Computed values

[DFT-HSE06] WLu₂O₆ [P2/c]: computed smallest valence-to-conduction band separation at the same k-point = 4.75 eV
[DFT-HSE06] CuAgSO₄ [Fdd2], no spin: computed smallest valence-to-conduction band separation at the same k-point = 3.10 eV, mass density = 4.43 g cm⁻³
[DFT-HSE06] PtICl [P1̄]: computed smallest valence-to-conduction band separation at the same k-point = 2.38 eV
[DFT-HSE06] Sn₂TiO₄ [P4₂/mbc]: computed smallest valence-to-conduction band separation at the same k-point = 1.96 eV; vs experiment: optical gap 1.5 eV (roughly, the onset of the photovoltage, at an unstated temperature, by surface photovoltage spectroscopy, on a powder)
[DFT-HSE06] HgNd₂O₄ [C2/m] (remark: 4f levels left out): computed smallest valence-to-conduction band separation at the same k-point = 3.85 eV
[DFT-HSE06] half-Heusler BiNiSc: computed smallest valence-to-conduction band separation at the same k-point = 1.33 eV
[DFT-HSE06] SnGaCuS₄ [I4̄]: computed smallest valence-to-conduction band separation at the same k-point = 2.12 eV, computed band gap with SOC = 2.12 eV
[r2SCANh] Sc₂YN₃ [P3̄m1]: computed smallest valence-to-conduction band separation at the same k-point = 1.71 eV, mass density = 4.93 g cm⁻³, energy relative to competing phases = 56 meV/atom